{"formula": "CuZnO2", "sg": "P3m1, no. 156", "xc": "DFT (PBEsol)", "volume [Å³ per atom]": 11.4}
{"formula": "SnSi3C2Ge2", "sg": "Pmm2, no. 25", "xc": "PET-OMAD-S (machine-learned potential)", "remark": "doubtful: it relaxed to a cell whose proportions differ from the given one's by over 8%", "lowest optical phonon at the zone centre (negative if imaginary) [cm⁻¹]": 69.42}
{"formula": "palladium(II) bromide", "sg": "C2/c, no. 15", "case": "[001]–[010] shear strain: +2.4%", "xc": "PBE0@PBE", "theoretical smallest direct gap [eV]": 2.962}
{"formula": "Sb2Te3", "case": "sheet, -3% biaxial strain in its plane", "xc": "DFT (PBE)", "lowest optical phonon at the zone centre (negative if imaginary) [cm⁻¹]": 45.87}
{"formula": "Sr3Nb2TiO9", "sg": "P-3m1", "xc": "SevenNet-l3i5 (machine-learned potential)", "formation energy [eV per atom]": -2.89}
{"formula": "antifluorite sodium oxide", "experimental value": "static permittivity = 15 (at 450 MHz)", "xc": "DFT (LDA)", "static dielectric constant": 6.7}
{"formula": "Cs2NaBiCl6", "sg": "P4/mmm", "case": "at 8 GPa", "xc": "DFT (LDA)", "mean electron effective mass [electron masses]": 0.23}
{"formula": "LaAgTi2O6", "sg": "P4/mmm, no. 123", "case": "(001) plane strained biaxially by +1.2%", "xc": "DFT (PBEsol)", "energy relative to the unstrained cell [meV/atom]": 3.117, "mean in-plane stress, positive in tension [GPa]": 3.803}
{"formula": "Ir3HgN", "sg": "Pm-3m", "xc": "PET-OMat-S (machine-learned potential)", "longitudinal speed of sound in a polycrystal [km/s]": 3.998, "transverse speed of sound in a polycrystal [km/s]": 1.536, "elastic Debye temperature [K]": 212.9}
{"formula": "2H-silicon carbide", "sg": "P63mc, no. 186", "case": "(0001) plane strained biaxially by -0.75%", "xc": "PET-OMat-S (machine-learned potential)", "energy relative to the unstrained cell [meV/atom]": 2.205, "mean in-plane stress, positive in tension [GPa]": -4.557}
{"formula": "Sr2SnHfO6", "sg": "Fm-3m", "xc": "HSE06@PBE", "theoretical band gap [eV]": 5.48}
{"formula": "cesium aluminum hydride", "sg": "Pnma, no. 62", "xc": "DFT (LDA)", "remark": "doubtful", "hole mass (harmonic mean over directions) [m_e]": 2.857}
{"formula": "AgCu3O2", "sg": "R-3m, no. 166", "xc": "DFT (PBEsol)", "bulk modulus [GPa]": 89}
{"formula": "zinc-blende scandium nitride", "experimental value": "ScN (Fm-3m): volume = 11.46 Å³/atom (diffraction)", "xc": "DFT (LDA)", "volume [Å³ per atom]": 13.7}
{"formula": "KInSe2", "sg": "P-4m2", "xc": "optB88-vdW", "hole mass (harmonic mean over directions) [m_e]": 1.687}
{"formula": "zinc-blende gallium nitride", "case": "(001) plane strained biaxially by +0.8%", "xc": "Stillinger-Weber (force field)", "energy relative to the unstrained cell [meV/atom]": 1.486, "mean in-plane stress, positive in tension [GPa]": 2.578}